Calculated properties

We ran DFT (PBEsol) on the (11-20) surface of KMgAs (P63mc) (8.9 Å film) and found that its surface energy is 0.33 J/m2. We ran r2SCAN meta-GGA on As substituting for O in HfSiO4 (I41/amd) (1 in 24) (remark: doubtful: it includes the strain energy of another functional's geometry) and found that its substitution energy is 9.95 eV. We ran DFT (PBE) on the (101̄0) surface plane of CuSe (P6₃/mmc) (6.7 Å film) and found that its density of states within about 0.2 eV of the Fermi level is 0.643 states/eV per atom. We ran r²SCAN+D3(BJ) on a neutral vacancy on the tellurium sublattice (site 1 of 6) in Zn₂MgTe₃ (Cm) (36-atom cell, from the pure elements) (remark: doubtful: it includes the strain energy of another functional's geometry) and found that its formation energy is 3.68 eV. We ran MACE-MPA-0 (machine-learned potential) on the (110) surface plane of Al₂CuRu (P4/mmm) (8.5 Å film) and found that its surface energy is 1.59 J/m2. We ran HSEsol on the (0001) surface plane of trigonal Te (7.9 Å film) and found that its theoretical band gap is 0.00 eV. When bulk Te (P3121) is measured, the band gap is 0.33 eV. We ran HSEsol on PbSnSSe (R3m) (remark: doubtful: the step to a band edge, which was taken from another method's bands, may not hold here) and found that its theoretical band gap is 0.00 eV. We ran r²SCAN+D4 on Cu₂SO₄ (Fddd) and found that its electron effective mass is 0.83 m_e.